Computed values

## InAlAsSb (space group R3m), at 1 GPa
PET-OMAD-S (machine-learned potential) results
V/N: 28.1 Å3/atom

## Cd3Hg3S3TeSe2 (space group P31m, No. 157)
PET-OMAD-S (machine-learned potential) results
V/N: 27.6 Å3/atom

## calcium barium oxide Ca3BaO (space group Pm-3m, No. 221)
PBE+D3 results
V/N: 29.9 Å3/atom

## ordered PdGe0.5Si0.5 (space group P21/m, No. 11), uniaxially strained by +2.25% along [010]
PBE results
V/N: 15.9 Å3/atom

## indium gallium aluminum sulfide In2GaAlS6 (space group P-6m2, No. 187)
PET-OMat-S+D3(BJ) (machine-learned potential) results
V/N: 20.7 Å3/atom

## cadmium zinc oxide CdZn5O6 (space group Cm, No. 8)
PBE results
V/N: 13.0 Å3/atom

## Pb2HfTiO6 (space group P4mm)
rSCAN results
V/N: 13.3 Å3/atom

## Au-Cu-Sn-Bi compound Au3Cu3Sn5Bi (space group P3m1, No. 156), biaxial ε_∥ = +1.6%, (0001) plane
PET-OMAD-S (machine-learned potential) results
V/N: 21.2 Å3/atom

## tantalum niobium nitride Ta2NbN3 (space group Cm, No. 8), biaxial ε_∥ = +2%, (001) plane
SevenNet-0 (machine-learned potential) results
V/N: 11.2 Å3/atom

## scandium yttrium nitride Sc5Y2N7 (space group C2/m, No. 12)
MACE-MPA-0 (machine-learned potential) results
V/N: 12.5 Å3/atom

## lithium tantalum niobium oxide Li2TaNbO6 (space group R3, No. 146), at 7.5 gigapascals
PBE results
V/N: 10.6 Å3/atom

## GaSb (space group I-4m2), -2.25% uniaxial strain along [110]
RPBE results
V/N: 25.2 Å3/atom

## Lu-Y-Fe compound LuYFe4 (space group F-43m, No. 216)
PET-OMat-S (machine-learned potential) results
V/N: 15.4 Å3/atom

## wurtzite magnesium telluride
LDA results
V/N: 32.9 Å3/atom
observed: volume = 33.00 Å³/atom (diffraction)

## cesium copper silver oxide Cs6CuAgO2 (space group P-6m2, No. 187), biaxial ε_∥ = -1.5%, (0001) plane
PBEsol results
V/N: 36.9 Å3/atom

## AlGaPAs (space group Pmc21, No. 26), at 0.5 gigapascals
PBE+D3 results
V/N: 21.9 Å3/atom

## copper bismuth oxide CuBiO2 (space group Immm, No. 71), biaxial ε_∥ = -0.75%, (010) plane
PBEsol results
V/N: 16.1 Å3/atom

## Sc-Cu-Ga compound Sc2CuGa8 (space group P4/mmm, No. 123)
PBE results
V/N: 17.4 Å3/atom

## barium lead tin oxide BaPbSn2O6 (space group Amm2, No. 38)
PET-OMAD-S+D3(BJ) (machine-learned potential) results
V/N: 13.6 Å3/atom

## orthorhombic nickel germanide, uniaxially strained by -0.8% along [100]
r2SCAN results
V/N: 13.3 Å3/atom
observed: unstrained NiGe (Pnma): volume = 13.40 Å³/atom (diffraction)

## BaNiFeF7 (space group C2)
PBE+U results
V/N: 13.6 Å3/atom

## Au-Ag-Sn compound AuAgSn2 (space group Imm2, No. 44)
LDA results
V/N: 21.7 Å3/atom

## 4H-germanium carbide
MACE-MPA-0 (machine-learned potential) results
V/N: 12.4 Å3/atom

## ordered Cd0.5Hg0.5Te (space group Cm, No. 8), Cm-type order, 39% pairs of dissimilar atoms
r2SCAN+D3(BJ) results
V/N: 34.7 Å3/atom

## SnGeSi2O8 (space group Cmmm, No. 65), at 5 gigapascals
rigid-ion Morse (force field) results
V/N: 9.3 Å3/atom

## manganese platinum germanide MnPtGe (space group P42/mmc, No. 131)
r2SCAN results
V/N: 17.8 Å3/atom

## ruthenium cobalt silicide RuCo2Si6 (space group P-3m1, No. 164), at 5 gigapascals
PBE results
V/N: 13.3 Å3/atom

## Mo2SSe2Te (space group Cm, No. 8), uniaxially strained by +2.4% along [001]
PET-OMAD-S+D3(BJ) (machine-learned potential) results
V/N: 19.3 Å3/atom

## Li4GeCO6 (space group C2)
r2SCAN results
V/N: 9.8 Å3/atom

## gamma-titanium aluminide, at 3 gigapascals
PBEsol results
V/N: 15.4 Å3/atom

## cadmium zinc telluride Cd2ZnTe3 (space group Imm2, No. 44), uniaxially strained by +1.5% along [001]
MACE-MPA-0 (machine-learned potential) results
V/N: 34.4 Å3/atom

## sodium iron tin oxide NaFeSn2O6 (space group C2/c, No. 15), biaxial ε_∥ = -0.8%, (001) plane
PBEsol results
remark: not the ground state
V/N: 13.8 Å3/atom